When CdMg2 (Fm-3m) is calculated with PBEsol, the density is 3.605 g/cm³ and the lattice constant a is 6.669 Å. When H5K3Zn (I4/mcm) ((100) in-plane biaxial strain of +1.5%) is calculated with HSE06@PBE, the calculated band gap is 4.79 eV. We ran PBEsol on In2LiPt (Fm-3m) and found that its bulk modulus is 99 GPa. When B2 AgMg (Pm-3m) (4 GPa) is calculated with PBEsol, the density of states within about 0.2 eV of the Fermi level is 0.270 states/eV per atom, the mean Fermi velocity is 12.82 10⁵ m/s, the Drude plasma energy (mean over directions) is 8.634 eV and the resistivity times mean free path, ρλ (mean over directions) is 8.947 10⁻¹⁶ Ω m². When Cd2MnO4Zn (Cm) is calculated with PBE, the net moment is 0.61 μB/atom. When Cl4Cs2Cu (I4/mmm) is calculated with PBEsol, the density of states at the Fermi level is 0.431 states/eV per atom, the spin polarisation near the Fermi level is 26.41 % and the largest spin moment on one atom is 0.288 μB. We ran PBE+D3(BJ) on 3R-S2W and found that its lowest optical phonon at the zone centre (negative if imaginary) is 295.6 cm⁻¹. We ran r2SCAN+D3(BJ) on BGaNP (P-6m2) and found that its energy of formation is -0.14 eV/atom. We ran PBEsol on NiAs-type CuSn (+1% [0001] uniaxial strain) and found that its density of states within about 0.2 eV of the Fermi level is 0.318 states/eV per atom, its mean Fermi velocity is 11.20 10⁵ m/s, its energy relative to the unstrained cell is 0.958 meV/atom and its uniaxial stress, positive in tension is 1.531 GPa. When AlInO3 (R3) ((0001) in-plane biaxial strain of +2.25%) is calculated with PBE (remark: doubtful), the hole mass (harmonic mean over directions) is 2.903 m_e. When Al2CuPt (P-3m1) is calculated with PBE, the density of states within about 0.2 eV of the Fermi level is 0.394 states/eV per atom and the mean Fermi velocity is 8.656 10⁵ m/s. When HfO8Si2Zr (I-4m2) (5 GPa) is calculated with WC, the volume is 10.6 Å³/atom. We ran PBEsol on BiFe2O6Ti (R3) (-1.5% [0001] uniaxial strain) (remark: not the ground state) and found that its net moment is 0.90 μB/atom. We ran PBEsol on CaF2 (Fm-3m) ([001]–[110] shear strain: +4.5%) (remark: without LO-TO splitting) and found that its top optical phonon is 324 cm-1. Experimentally, unstrained CaF2 (fluorite, Fm-3m) has a highest zone-centre phonon of 320 cm⁻¹ (Raman spectroscopy). When Ag is calculated with PBE, the elastic constant C44 is 43.55 GPa, the Poisson's ratio (Hill average) is 0.360, the longitudinal speed of sound in a polycrystal is 3.600 km/s, the transverse speed of sound in a polycrystal is 1.682 km/s and the elastic Debye temperature is 215.9 K. In the lab, Ag (Fm-3m) shows a C44 of 45.3 GPa (single crystal, 298 K), a Poisson's ratio of 0.37 (fcc), a longitudinal speed of sound of 3.65 km/s (polycrystal, 295 K), a transverse speed of sound of 1.6 km/s (isotropic) and a Debye temperature of 225 K (compiled low-temperature limit). When S3TeW2 (Imm2) ((010) in-plane biaxial strain of +1.6%) is calculated with PBE+D3(BJ), the lattice constant a is 3.286 Å, the lattice constant b is 25.67 Å, the lattice constant c is 5.648 Å, the density is 8.244 g/cm³, the mean distance to the nearest neighbour is 2.468 Å and the shortest distance from S to its first shell of neighbours is 2.402 Å.